DFT results

With PET-OMat-S (machine-learned potential), we obtain for NaCl-type tin monophosphide a volume of 21.9 Å³/atom.
With DFT (PBEsol), we obtain for tetragonal Ti-Cu-Al compound Ti2CuAl [P4/mmm] a volume of 14.8 Å³/atom.
With SevenNet-0 (machine-learned potential), we obtain for hexagonal Y-Fe compound YFe5 [P6/mmm] (-2% isotropic strain within the (0001) plane) a volume of 14.0 Å³/atom. In the lab, unstrained YFe5 (P6/mmm) shows a volume of 13.90 Å³/atom (diffraction).
With DFT-LDA, we obtain for monoclinic GeSi7 [Pm] a volume of 20.0 Å³/atom.